Compound & Space group & Case & Functional & Result & experiment \\
\hline
fluorite-type PtSn$_2$ & Fm$\bar{3}$m & biaxial ε$_∥$ = -1.2%, (110) plane & PET-OMAD-S (machine-learned potential) & average volume per atom 22.2 Å3/atom & unstrained PtSn2 (Fm-3m): volume = 22.25 Å³/atom (diffraction) \\
Ca$_2$CdO$_3$ & Immm & - & MN12-SX & calculated E$_g$ (direct) 4.207 eV & - \\